Compound, Space group, Theory, Result, observed
ScThSi, "I4/mmm, #139", r2SCAN, shear modulus μ 44.8 GPa; elastic modulus 114 GPa, -
BiEuLi, "Pnma, #62", r2SCAN+rVV10, largest atom-resolved magnetic moment 6.92 μ_B; magnetisation μ0M 1.00 T; energy of the lowest non-ferromagnetic order relative to the ferromagnetic state 8 meV per magnetic atom, -
ScNi2Al3, P4/mmm, r2SCAN, compression modulus 118 GPa, -
Cd₃As₂, "P4₂/nmc, #137", r2SCAN+rVV10, V/N 25.4 Å³/atom, "Cd3As2 (I41/acd): volume = 25.36 Å³/atom (100 K, diffraction)"